Calculated properties

formula; space group; theory; remark; result; experiment
Rb2ZrAs2; Ibam, no. 72; r2SCAN+rVV10; -; ε(0) 12.1; -
Zn2GeO4; I-42m; r²SCAN; -; atomic volume 13.1 Å³ per atom; Zn2GeO4 (R-3): volume = 13.41 Å³/atom (diffraction)
ThMgH6; R-3m, no. 166; HSE06; -; calculated direct band gap 3.63 eV; -
CaAl4; I4/mmm, no. 139; r²SCAN; -; "flat-surface absorptance averaged over the solar spectrum 38 %; −ε_1/ε_2 at 300 nm 1.47; R(300 nm) 73 %; luminous transmittance in daylight (10 nm film) 12 %; reflectivity difference ΔR between polarisations at λ = 300 nm 5 points; second-highest principal plasma energy divided by the highest 1"; -
Sc2ZrO5; P-1, no. 2; LDA; -; atomic volume 11.2 Å³ per atom; -
LaPtP; P63/mmc, no. 194; r²SCAN; -; magnetic moment 0.00 μ_B/atom; -
Pb2(CO3)Br2; P4/mbm; HSE06; -; calculated direct band gap 3.72 eV; -
Zr6PbSn; Pm-3; PBEsol; -; E_f -0.32 eV per atom; -
LaBi2O4I; P4/mmm, no. 123; r²SCAN; -; magnetic moment 0.00 μ_B/atom; -
K2Mg(SeO3)2; R-3m, no. 166; HSE06; without LO-TO splitting; highest optical phonon frequency at Γ 852 cm⁻¹; -
FeIr3; I4/mmm; r²SCAN; -; √⟨v_F²⟩ 5.02 10⁵ m/s; -
Hf2BeSi; P21/m, no. 11; r²SCAN; -; calculated band gap 0.00 eV; -